According to r2SCAN meta-GGA, LuCo3CuC in P6/mmm has a density of 10.13 g/cm³, a mean distance to the nearest neighbour of 2.166 Å, a lattice constant a of 4.945 Å, a lattice constant c of 6.615 Å and a mean distance from the Lu site to its first shell of neighbours of 2.964 Å.
At the MACE-MPA-0 (machine-learned potential) level, niobium zirconium tungsten carbide (NbZrW₂C₄) in #74 (Imma order with 62% unlike pairs) shows a formation energy of -0.25 eV/atom.
At the GAM level, LiSeAsS in #8 shows a lowest optical phonon at the zone centre (negative if imaginary) of -51.42 cm⁻¹, an onset of strong absorption (10 per μm) of 0.930 eV, a reflectance at 589 nm of 26.11 %, a refractive index at 589 nm of 2.720, an extinction coefficient at 589 nm of 0.942 and a refractive index at 193 nm of 2.271.
According to DFT-LDA, C20H16 in P-1 (at 4.5 GPa) has a mean electron effective mass of 3.15 m_e.
At the MACE-MPA-0+D3(BJ) (machine-learned potential) level, trigonal Se in P3121 (+1.5% uniaxial strain along [11-20]) shows a lowest optical phonon at the zone centre (negative if imaginary) of 83.31 cm⁻¹.
According to SCAN, Sn4N2TeSe in P-6m2 (remark: doubtful: it includes the strain energy of another functional's geometry) has a formation energy of 0.35 eV/atom.
According to SevenNet-0+D3(BJ) (machine-learned potential), SiP₂O₆F₂ in #147 has a volume of 12.1 Å³/atom.
According to HSE12, lead mercury zinc telluride (Pb₂HgZn₂Te₅) in #160 (on the lattice of Cd2HgZn2Te5) has a computed band gap of 0.74 eV.
At the DFT (PBEsol) level, lutetium tantalum niobium oxide (Lu₂TaNbO₈) in #3 (on the lattice of Gd2TaNbO8) shows a mean distance to the nearest neighbour of 1.986 Å and a mean distance from the Lu site to its 8 nearest neighbours of 2.378 Å.
At the DFT (PBEsol) level, Au2CdSiS4 in I-42m shows a formation energy of -0.30 eV/atom.
According to PET-OMat-S (machine-learned potential), chromium indium tantalum oxide (Cr₂InTaO₆) in #146 has a volume of 12.2 Å³/atom.
At the vdW-DF2 level, the Ir-Ni-Cu compound IrNi₂Cu₂ in #44 (remark: doubtful: it includes the strain energy of another functional's geometry) shows a formation energy of 0.16 eV/atom.
At the HISS level, the Nb-Cr-Mn-Co compound Nb₂CrMn₃Co₆ in #12 shows a net magnetic moment of 1.59 μB/atom.
At the rVV10 level, C₅H₃BrN₂O₂ in #1 (at 4 GPa) shows a mean electron effective mass of 1.80 m_e.
According to PET-OMAD-S (machine-learned potential), Pb4SSe2Te in P2/m has a volume of 29.1 Å³/atom.
According to r2SCAN meta-GGA, Ag₂InSeS₂ in #9 (+3% biaxial strain in the (001) plane) has a longest distance from Ag to its first shell of neighbours of 2.649 Å and a strain normal to the (001) plane of -3.179 %.
According to WC, O3-NaCoO2 in R-3m (-0.5% uniaxial strain along [1-100]) (remark: doubtful) has a mean electron effective mass of 1.07 m_e.
At the PET-OMat-S (machine-learned potential) level, the Sc-Pt-Pd-Cu compound ScPtPdCu in #47 shows a lowest optical phonon at the zone centre (negative if imaginary) of 119.5 cm⁻¹.
At the r2SCAN meta-GGA level, the Pu-Tl compound PuTl₃ in #221 shows a volume of 27.1 Å³/atom.
At the HSE06 hybrid DFT level, the Fe-In compound FeIn₂ in #70 (on the lattice of OsIn2) shows a computed band gap of 0.00 eV.
At the MACE-MPA-0 (machine-learned potential) level, Ca₃GeO₅ in #215 shows a volume of 14.8 Å³/atom.
According to DFT (PBEsol), Na2CoF2Cl2 in C2/m (spins 90° spiral) has a mean distance to the nearest neighbour of 2.174 Å.
According to r2SCAN meta-GGA, the Cr-Ir compound Cr₃Ir in #71 has a formation energy of 0.22 eV/atom.
At the r2SCAN meta-GGA level, cubic BaNbO₃ shows a volume of 13.8 Å³/atom. In experiments on it, the volume is 13.18 Å³/atom (diffraction).